Simulation summary

LAK run on Ba4Ga4SnSe12 (P-421c) finished: unit cell dimension a = 13.968 angstrom, length of lattice vector c = 6.627 angstrom [lab value: a = 13.607, c = 6.51 Å (tetragonal)]
vdW-DF2 run on TiOCl (Pmmn) finished: unit cell dimension a = 3.475 angstrom, b-axis lattice constant = 3.824 angstrom, length of lattice vector c = 8.197 angstrom [lab value: a = 3.38 Å (single crystal, X-ray diffraction, on the paper's own axes)]
PBE0 run on pyrite-type rhodium diselenide finished: unit cell dimension a = 6.014 angstrom [lab value: a = 6.002 Å (pyrite)]
HSEsol run on hcp gadolinium metal finished: unit cell dimension a = 3.624 angstrom, length of lattice vector c = 5.852 angstrom [lab value: a = 3.636, c = 5.783 Å (hexagonal)]
PBE0 run on monoclinic FeTe2O5Br (P2_1/c) finished: unit cell dimension a = 13.573 angstrom, b-axis lattice constant = 6.622 angstrom, length of lattice vector c = 14.502 angstrom, β = 108.23 deg
optB86b-vdW run on half-Heusler HfNiSn (F-43m) finished: unit cell dimension a = 6.069 angstrom [lab value: a = 6.083 Å (AgAsMg type, powder)]
r2SCAN+D4 run on Nowotny chimney-ladder Mn15Si26 finished: unit cell dimension a = 5.432 angstrom, length of lattice vector c = 64.092 angstrom [lab value: a = 5.52 Å (Nowotny chimney ladder, tetragonal)]
BLYP run on orthorhombic Fe4Bi2O9 (Pbam) finished: unit cell dimension a = 8.180 angstrom, b-axis lattice constant = 8.692 angstrom, length of lattice vector c = 6.144 angstrom [lab value: a = 7.94, b = 8.44, c = 6.01 Å (diffraction, on the paper's own axes)]
DFT-LDA run on orthorhombic lanthanum rhodate finished: unit cell dimension a = 5.708 angstrom, b-axis lattice constant = 7.771 angstrom, length of lattice vector c = 5.383 angstrom [lab value: a = 3.94 Å (perovskite type, on the paper's own axes)]
r2SCAN0 run on orthorhombic La4310 (Cmce) finished: unit cell dimension a = 5.396 angstrom, b-axis lattice constant = 27.802 angstrom, length of lattice vector c = 5.478 angstrom [lab value: a = 5.413, b = 27.96, c = 5.462 Å (diffraction, on the paper's own axes)]
SCAN run on monoclinic potassium hexafluoroyttrate (P2_1/c) finished: unit cell dimension a = 6.260 angstrom, b-axis lattice constant = 6.542 angstrom, length of lattice vector c = 10.717 angstrom, β = 124.08 deg [lab value: a = 6.338, b = 6.543 Å (single crystal, single-crystal X-ray diffraction, on the paper's own axes)]
MS2 run on Bi2Ga4O9 (Pbam) finished: unit cell dimension a = 7.932 angstrom, b-axis lattice constant = 8.332 angstrom, length of lattice vector c = 5.921 angstrom [lab value: a = 7.848, b = 8.23, c = 5.875 Å (293 K, diffraction, on the paper's own axes)]
optB86b-vdW run on orthorhombic ZnCs2Ge3Te8 (P2_12_12_1) finished: unit cell dimension a = 8.167 angstrom, b-axis lattice constant = 13.029 angstrom, length of lattice vector c = 18.829 angstrom [lab value: a = 8.134, b = 13.114, c = 18.826 Å (293 K, diffraction, on the paper's own axes)]
DFT (PBE) run on La3Te4 (I-43d) finished: unit cell dimension a = 9.691 angstrom [lab value: a = 9.626 Å (cubic Th3P4 type, 300 K, powder XRD Rietveld)]
HSE06+D3 run on SrSn2Se4 (Fdd2) (remark: it relaxed far from the starting structure) finished: unit cell dimension a = 20.642 angstrom, b-axis lattice constant = 20.626 angstrom, length of lattice vector c = 14.766 angstrom [lab value: a = 21.892, b = 21.893, c = 13.547 Å (293 K, diffraction, on the paper's own axes)]
DFT-LDA run on L12-ordered PtFe3 finished: unit cell dimension a = 3.560 angstrom [lab value: a = 3.73 Å (L1_2 cubic)]
HSEsol run on monoclinic Pr2Te4O11 (C2/c) finished: unit cell dimension a = 12.569 angstrom, b-axis lattice constant = 5.231 angstrom, length of lattice vector c = 16.273 angstrom, β = 105.41 deg
r2SCAN+rVV10 run on tetragonal zirconium trialuminide finished: unit cell dimension a = 3.994 angstrom, length of lattice vector c = 17.202 angstrom [lab value: a = 3.999, c = 17.283 Å]
vdW-DF2 run on orthorhombic rhodium germanide (Pnma) finished: unit cell dimension a = 5.775 angstrom, b-axis lattice constant = 3.719 angstrom, length of lattice vector c = 6.527 angstrom [lab value: a = 5.704, b = 3.215, c = 6.504 Å (orthorhombic MnP-type, Pnma setting, single crystal X-ray diffraction, on the paper's own axes)]
BLYP run on L12 AuCu3 (Pm-3m) finished: unit cell dimension a = 3.864 angstrom [lab value: a = 3.749 Å (simple cubic, cP4)]
BLYP run on cubic Laves phase Co2Nb finished: unit cell dimension a = 6.816 angstrom [lab value: a = 6.777 Å (MgCu2 type)]
optB86b-vdW run on tetragonal Au2Ho (I4/mmm) finished: unit cell dimension a = 3.689 angstrom, length of lattice vector c = 8.960 angstrom [lab value: a = 3.675 Å (C11 type)]
LAK run on monoclinic Ta2Ba3Se9 (P2_1/c) finished: unit cell dimension a = 7.553 angstrom, b-axis lattice constant = 12.764 angstrom, length of lattice vector c = 18.020 angstrom, β = 97.43 deg [lab value: a = 7.358, b = 12.374, c = 17.593 Å (monoclinic Ba3TM2Se9 type, 273 K, single-crystal XRD, on the paper's own axes)]
optB88-vdW run on orthorhombic Zn2Ca (Imma) finished: unit cell dimension a = 4.540 angstrom, b-axis lattice constant = 7.299 angstrom, length of lattice vector c = 7.533 angstrom [lab value: a = 4.591, b = 7.337, c = 7.667 Å (on the paper's own axes)]